First-principles data

trigonal Pb2BiAsF4 (P3m1, #156)
functional: HSE06
calculated least direct gap: 1.37 eV

tetragonal KCu2SbSe4 (I-42m, #121)
functional: HSE06
calculated least direct gap: 1.66 eV
density: 4.68 g/cm³
energy above competing phases: 64 meV/atom

ZnSiO3 (Pnma)
functional: PBE0
calculated least direct gap: 6.65 eV
density: 5.71 g/cm³
energy above competing phases: 265 meV/atom
expt.: ZnSiO3 (amorphous): density 3.86 g/cm³ (glass)

monoclinic Pt6AsS11 (P2/m, #10)
functional: HSE06
calculated least direct gap: 0.82 eV

triclinic CoOs2P6 (P-1, #2)
functional: HSE06
calculated least direct gap: 1.45 eV

MgGeTeO6 (P312)
functional: r2SCAN
calculated least direct gap: 1.35 eV

monoclinic Fe2O3 (C2/m, #12)
functional: HSE06
calculated least direct gap: 3.57 eV
density: 4.49 g/cm³
energy above competing phases: 25 meV/atom
expt.: Fe2O3 (corundum, R-3c): smallest direct gap 2.58 eV (photoelectrochemical spectral response); Fe2O3 (haematite (α), R-3c): density 5.3 g/cm³

GeOF2 (C2/c)
functional: HSE06
calculated least direct gap: 4.56 eV
density: 4.78 g/cm³
energy above competing phases: 110 meV/atom

Ba2Sr2HgMn2O9 (P321)
functional: r²SCAN+U
calculated least direct gap: 2.58 eV

rhombohedral Ca3SiO5
functional: PBE0
calculated least direct gap: 5.58 eV
density: 3.08 g/cm³
energy above competing phases: 55 meV/atom
expt.: density 3.224 g/cm³ (hexagonal)

In2GeSe (I-42d)
functional: HSE06
calculated least direct gap: 0.49 eV

Zn3P2 (Ia-3)
functional: r2SCAN
calculated least direct gap: 0.62 eV
expt.: Zn3P2 (tetragonal, P42/nmc): band gap 1.5 eV (direct)

trigonal Bi4As2S3 (P-3m1, #164)
functional: HSE06+D3
calculated least direct gap: 0.95 eV
calculated band gap with spin-orbit coupling: 0.00 eV
density: 7.99 g/cm³
energy above competing phases: 69 meV/atom

monoclinic Li6C3Cl2 (P2_1/c, #14)
functional: HSE06
calculated least direct gap: 3.14 eV
density: 1.61 g/cm³
energy above competing phases: 52 meV/atom

rhombohedral ZnAlAsS (R3m, #160)
functional: HSE06
calculated least direct gap: 2.22 eV
calculated band gap with spin-orbit coupling: 2.12 eV
density: 3.85 g/cm³
energy above competing phases: 2 meV/atom

tetragonal CsTaW2N6 (I4_1/amd, #141)
functional: HSE06
calculated least direct gap: 1.98 eV

Sr4PbTe5 (R-3m)
functional: HSE06
calculated least direct gap: 2.35 eV
calculated band gap with spin-orbit coupling: 1.56 eV

rhombohedral LiVO3 (R3c, #161)
functional: HSE06
calculated least direct gap: 4.06 eV
expt.: LiVO3 (C2/c): band gap 3.1 eV (powder, 295 K, diffuse reflectance)

Sr2InSbO6 (P21/c)
functional: HSE06
calculated least direct gap: 3.69 eV
calculated band gap with spin-orbit coupling: 3.63 eV
density: 6.33 g/cm³
energy above competing phases: -39 meV/atom
expt.: optical gap 4.0 eV (roughly, leaving aside a weak absorption at lower energies, at room temperature, by diffuse reflectance, on a powder); Sr2InSbO6 (cubic, Fm-3m): density 6.34 g/cm³

Mg3VS4 (P-6m2)
functional: HSE06
calculated least direct gap: 3.20 eV

orthorhombic ordered Ge0.75Si0.25O2 (Cmmm, #65)
functional: r²SCAN0
calculated least direct gap: 6.15 eV
density: 5.96 g/cm³
energy above competing phases: 49 meV/atom

tetragonal Be2SnGeP4 (I-4, #82)
functional: HSE06
calculated least direct gap: 1.85 eV

orthorhombic BeZn8As6 (Pmma, #51)
functional: HSE06
calculated least direct gap: 0.67 eV

orthorhombic TlHfO(AsO4) (Pna2_1, #33)
functional: HSE06
calculated least direct gap: 5.18 eV